Simulation summary

According to PBEsol, BaMgC2O6 (R-3m) has an elastic constant C33 of 87.71 GPa, an elastic constant C44 of 17.45 GPa, a Poisson's ratio (Hill average) of 0.310, a longitudinal speed of sound in a polycrystal of 5.703 km/s, a transverse speed of sound in a polycrystal of 2.995 km/s and an elastic Debye temperature of 435.5 K. At the PBEsol level, BaPbHf2O6 (P4/mmm) shows an elastic constant C33 of 355.5 GPa, an elastic constant C44 of 79.92 GPa, a Poisson's ratio (Hill average) of 0.266, a longitudinal speed of sound in a polycrystal of 5.727 km/s, a transverse speed of sound in a polycrystal of 3.234 km/s and an elastic Debye temperature of 443.8 K. At the PBEsol level, Ba3ZrPb2O9 (P-3m1) shows an elastic constant C33 of 223.8 GPa and an elastic constant C44 of 82.30 GPa. According to PBEsol, ordered ZnS0.5Se0.5 (P3m1) has an elastic constant C33 of 133.0 GPa and an elastic constant C44 of 26.64 GPa. At the PBE level, CsBaClBr2 (P4/mmm) (on the lattice of CsPbClBr2) shows an elastic constant C33 of 78.41 GPa and an elastic constant C44 of 1.71 GPa. According to PBEsol, WZ InP has an elastic constant C33 of 130.1 GPa, an elastic constant C44 of 26.49 GPa, a Poisson's ratio (Hill average) of 0.293, a Vickers hardness (empirical estimate) of 4.822 GPa, a longitudinal speed of sound in a polycrystal of 4.785 km/s and a transverse speed of sound in a polycrystal of 2.587 km/s. Measurements on InP (F-43m) find a Poisson's ratio of 0.292 (isotropic average of measured elastic constants), a Knoop hardness of 4.51 GPa and a longitudinal speed of sound of 4.99 km/s. Measurements on InP (zincblende, F-43m) find a transverse speed of sound of 3.1 km/s (300 K). According to rev-vdW-DF2, TaMoS4 (P-6m2) has an elastic constant C33 of 65.75 GPa and an elastic constant C44 of 12.40 GPa. At the rev-vdW-DF2 level, Janus SnSSe (P3m1) shows an elastic constant C33 of 29.10 GPa and an elastic constant C44 of 10.63 GPa. According to LDA, rutile NbO2 (P42/mnm) has an elastic constant C33 of 362.2 GPa, an elastic constant C44 of 92.82 GPa and a Poisson's ratio (Hill average) of 0.340. Experimentally, NbO2 (tetragonal, I41/a) has a Poisson's ratio of 0.318 (298 K, Hill average from single-crystal constants, ultrasonic pulse). At the RPBE level, CdTiO2S (P4/mmm) shows an elastic constant C33 of 113.6 GPa, an elastic constant C44 of 31.67 GPa, a Poisson's ratio (Hill average) of 0.269, a longitudinal speed of sound in a polycrystal of 6.207 km/s, a transverse speed of sound in a polycrystal of 3.489 km/s and an elastic Debye temperature of 465.5 K. At the optB88-vdW level, PtTe2 (P-3m1) shows an elastic constant C33 of 39.17 GPa and an elastic constant C44 of 22.00 GPa. According to PBEsol, SrAl2ZrO6 (P4/mmm) has an elastic constant C33 of 381.2 GPa, an elastic constant C44 of 147.7 GPa, a Poisson's ratio (Hill average) of 0.220, a longitudinal speed of sound in a polycrystal of 8.509 km/s, a transverse speed of sound in a polycrystal of 5.098 km/s and an elastic Debye temperature of 779.6 K. At the PBEsol level, ordered ZnGa0.5Al1.5O4 (R-3m) shows an elastic constant C33 of 385.7 GPa, an elastic constant C44 of 83.86 GPa, a Poisson's ratio (Hill average) of 0.288, a longitudinal speed of sound in a polycrystal of 8.109 km/s, a transverse speed of sound in a polycrystal of 4.424 km/s and an elastic Debye temperature of 688.5 K. At the GFN1-xTB (tight binding) level, beta-AgI (P63mc) shows an elastic constant C33 of 62.22 GPa, an elastic constant C44 of 7.94 GPa, a Poisson's ratio (Hill average) of 0.395, a longitudinal speed of sound in a polycrystal of 3.164 km/s, a transverse speed of sound in a polycrystal of 1.317 km/s and an elastic Debye temperature of 134.3 K. When it is measured, the C33 is 35.4 GPa (wurtzite, 298 K), the C44 is 3.73 GPa (295 K), the Poisson's ratio is 0.4 (β) and the Debye temperature is 116 K (β, single crystal). When AgI (B3, F-43m) is measured, the longitudinal speed of sound is 2.28 km/s (polycrystal). When AgI (phase not stated) is measured, the transverse speed of sound is 0.88 km/s (298 K). At the PBEsol level, NiS (P42/mmc) (fixed PtS cell) shows an elastic constant C33 of 141.3 GPa, an elastic constant C44 of 27.59 GPa, a largest spin moment on one atom of 0.000 μB, a Poisson's ratio (Hill average) of 0.222, a longitudinal speed of sound in a polycrystal of 4.580 km/s and a transverse speed of sound in a polycrystal of 2.738 km/s. In the lab, unstrained NiS (phase not stated) shows an ordered moment of 1.7 μB (for Ni, antiferromagnetic phase, absolute moment). According to PBE, CuInS2 (P63/mmc) has an elastic constant C33 of 197.0 GPa, an elastic constant C44 of 4.67 GPa and a Poisson's ratio (Hill average) of 0.384.